DFT results

## TiSnSe4, free-standing 2D crystal, +2.4% biaxial strain in its plane
PBE results
mean distance to the nearest neighbour: 2.632 Å
height between the outermost atoms: 3.083 Å
shortest distance from Sn to its first shell of neighbours: 2.738 Å
longest distance from Sn to its first shell of neighbours: 2.804 Å

## lanthanum strontium aluminate [#107]
PW91 results
remark: doubtful: it includes the strain energy of another functional's geometry
energy of formation: -3.2 eV per atom

## MoN [P63/mmc], +1.5% shear strain between [11-20] and [1-100]
MACE-MPA-0 (machine-learned potential) results
energy relative to the unstrained cell: 1.370 meV/atom
shear stress: 2.948 GPa

## WMoS2Se2 [#187], +1.5% uniaxial strain along [1-100]
GFN1-xTB (tight binding) results
volume: 18 Å³ per atom

## fluorite CdF2 [Fm-3m], at 3 GPa
HSE06@PBE results
calculated band gap: 5.2 eV
measured: CdF2 (cubic fluorite, Fm-3m) at ambient pressure: band gap 8.0 eV

## Mg2CdZn2Te5 [#44]
r2SCAN+D3(BJ)-ATM results
volume: 31 Å³ per atom

## PbNi3Sn4O12 [#204]
PBE+U results
lattice constant a: 7.832 Å

## Ba2SnTiO6 [P4/mmm]
rigid-ion Morse (force field) results
remark: without LO-TO splitting
top optical phonon: 717 cm⁻¹

## PtFe3 [P2/m]
PBE results
density of states within about 0.2 eV of the Fermi level: 0.743 states/eV per atom
mean Fermi velocity: 3.555 10⁵ m/s
spin polarisation near the Fermi level: -55.95 %
largest spin moment on one atom: 2.762 μB
measured: PtFe3 (ordered fcc, Pm-3m): ordered moment 2.7 μB (for Fe)

## SnGe [P63/mmc]
PET-MAD-S 1.6 (machine-learned potential) results
bulk modulus: 55 GPa

## CaCo2O4 [#63]
LDA results
energy relative to the Pnma structure: 125.8 meV/atom

## KLaMnO4 [#129]
PBE+U results
lattice constant a: 3.840 Å
lattice constant c: 13.32 Å

## Mg2Zn3S4Se [#160], +4.5% uniaxial strain along [11-20], other dimensions held
PBE results
mean electron mass: 0.18 electron masses

## t-zirconium(IV) oxide, -2.4% biaxial strain in the (001) plane
MACE-MPA-0 (machine-learned potential) results
volume: 11 Å³ per atom
measured: unstrained ZrO2 (P42/nmc): volume 11.16 Å³/atom (diffraction)

## Ba8Sb4OH2 [#139], +1.2% biaxial strain in the (001) plane
PET-OMat-S (machine-learned potential) results
energy relative to the unstrained cell: 2.255 meV/atom
mean in-plane stress, positive in tension: 0.820 GPa

## Sc3Ga2N5 [I4/mmm]
PBE results
elastic constant C33: 353.8 GPa
elastic constant C44: 156.7 GPa

## wurtzite indium monoarsenide [#186]
PBEsol results
remark: doubtful
shear modulus (Hill average): 24.13 GPa
Young's modulus (Hill average): 63.24 GPa
elastic constant C11: 89.43 GPa
elastic constant C12: 45.12 GPa
elastic constant C13: 30.60 GPa
elastic constant C33: 109.3 GPa
measured: InAs (F-43m): shear modulus 29.5 GPa (isotropic average of measured elastic constants), Young's modulus 76 GPa (polycrystal)

## Sr2TiRuO6 [#123], -1.2% biaxial strain in the (100) plane
r2SCAN results
lattice constant c: 7.773 Å
density: 5.867 g/cm³
mean distance to the nearest neighbour: 2.096 Å
shortest distance from Ru to its first shell of neighbours: 1.938 Å
longest distance from Ru to its first shell of neighbours: 1.974 Å
strain normal to the (100) plane: 0.665 %

## BaHfInSn2 [Cmmm]
PBE results
energy of formation: -0.2 eV per atom

## 2H-tungsten(IV) selenide, -2.4% biaxial strain in the (0001) plane
PET-OMAD-S+D3(BJ) (machine-learned potential) results
energy relative to the unstrained cell: 18.18 meV/atom
mean in-plane stress, positive in tension: -6.598 GPa

## HfTi3C2N2 [#25]
PBE results
density of states within about 0.2 eV of the Fermi level: 0.273 states/eV per atom

## calcium chromite [#227], spins alternating (001) planes
LDA+U results
largest spin moment on one atom: 2.780 μB
measured: CaCr2O4 (Pnma): ordered moment 2.88 μB (for Cr, 1.5 K, neutron powder diffraction)

## NiCu4Al2 [R3m]
PET-OMat-S (machine-learned potential) results
remark: without LO-TO splitting
top optical phonon: 339 cm⁻¹

## Na2TaNbO6 [#146], +2% biaxial strain in the (0001) plane
r2SCAN results
lattice constant a: 5.591 Å
lattice constant c: 13.51 Å
density: 5.663 g/cm³
mean distance to the nearest neighbour: 2.031 Å
strain normal to the (0001) plane: -1.344 %